DFT results

[r2SCAN meta-GGA] GeSi3 (P-4m2), -0.75% biaxial strain in the (001) plane (remark: without LO-TO splitting): highest Γ-point phonon frequency = 500 cm-1 [observed: Si0.75Ge0.25 (diamond-type random alloy, Fd-3m): highest zone-centre phonon = 502 cm⁻¹ (film, 300 K, Raman scattering)]
[GW (G0W0 from HSE06)] K₂SrGeCl₆ (R3): calculated band gap = 6.40 eV